Calculated properties

Crystal & Symmetry & System & measured & Functional & Remark & Result \\
\hline
Y$_{6}$CoSn$_{2}$ & P31m & Al substituting for Sn, 1 in every 6 substituted & - & SevenNet-l3i5 (machine-learned potential) & - & energy of substitution 0.94 eV \\
PrCu2Si2(100) & I4/mmm & 4.0 Å film & - & rVV10+U & - & vacuum work function 4.04 eV \\
Ca$_{2}$LaInSe$_{4}$ & P2/m & - & - & MS1 & - & ΔH$_{f}$ -1.70 eV/atom \\
MgInCl$_{3}$ & Pm-3m & neutral Mg antisite on the In site, 40-site supercell, all Δμ = 0 relative to the elemental phases & - & DFT-HSE06 & doubtful: it includes the strain energy of another functional's geometry & defect formation enthalpy ΔH$_{f}$ 0.85 eV \\
Hf$_{2}$ZrTiTe$_{8}$ & - & nanosheet & - & TM & - & vacuum work function 4.85 eV \\
PrFe$_{2}$Si$_{2}$ & I4/mmm & - & volume = 16.21 Å³/atom (diffraction) & PET-OMat-S (machine-learned potential) & - & volume per atom 15.9 Å^3/atom \\
LaSc$_{2}$AlO$_{6}$ & R3 & - & - & DFT-PBEsol & - & modulus of rigidity (Hill average) 88.66 GPa; polycrystalline Young's modulus (Hill) 227.7 GPa; elastic stiffness constant C$_{11}$ 329.5 GPa; elastic stiffness constant C$_{12}$ 130.5 GPa; elastic stiffness constant C$_{13}$ 104.7 GPa; elastic stiffness constant C$_{33}$ 258.2 GPa \\
Mg$_{2}$Hf$_{2}$Ti & I4/mmm & Zn substituting for Mg, 1 in every 10 substituted & - & HSEsol & - & density of states within about 0.4 eV of the Fermi energy 0.551 states/eV per atom \\
Ti$_{6}$Ni$_{7}$Al$_{16}$ & Fm-3m & neutral missing Ni atom (site 1 of 2), 29-atom supercell & - & DFT-r2SCAN & - & average nearest-neighbor outward relaxation at the defect site -0.044 Å; maximum host-atom displacement Δr$_{max}$ 0.044 Å \\
ScGa3Al3N7 & Cm & Zn substituting for Al (site 2 of 3), 1 in 9 & - & SOGGA & - & M$_{tot}$ per cell 0.984 Bohr magnetons; maximum atom-resolved spin moment 0.190 Bohr magnetons \\
Pd2SnP & Pnma & As substituting for P, 1 in 8 & - & DFT-HSE06 & - & density of states within about 0.4 eV of the Fermi energy 0.230 states/eV per atom \\
Nb$_{4}$MoGe$_{3}$ & I4/mcm & - & - & HISS & - & density of states within about 0.4 eV of the Fermi energy 0.445 states/eV per atom \\